With DFT (r2SCAN), we obtain for cubic Bi2Ir2O7 (bismuth iridate) [Fd-3m, #227] a volume of 12.6 Å³/atom.
Calculations on orthorhombic As3Mg2PSn2 [Amm2, #38] with DFT (r2SCAN) yield a volume of 27.1 Å³/atom.
With DFT (PBEsol), we obtain for orthorhombic FeGePb [Ima2, #46] a volume of 17.4 Å³/atom.
With HSE06+D3(BJ), we obtain for C3H12BN [R3m] a volume of 7.6 Å³/atom. As measured, C3H12BN (R3m) has a volume of 8.25 Å³/atom (150 K, diffraction).
Calculations on trigonal BaO8Zn7 [P3m1, #156] with DFT (PBEsol) yield a volume of 13.0 Å³/atom.
With MEAM (force field), we obtain for L12 Pt3Ti (-1% strain applied along the [110] axis) a volume of 15.3 Å³/atom. In experiments on unstrained Pt3Ti (Pm-3m), the volume is 14.80 Å³/atom (diffraction).
Calculations on trigonal Al3Pt2 [P-3m1, #164] (-1.2% strain applied along the [0001] axis) with MEAM (force field) yield a volume of 16.1 Å³/atom.
With DFT (r2SCAN), we obtain for beta-MoNi4 (+0.75% strain applied along the [110] axis) a volume of 11.4 Å³/atom. In the lab, unstrained MoNi4 (I4/m) shows a volume of 11.66 Å³/atom (diffraction).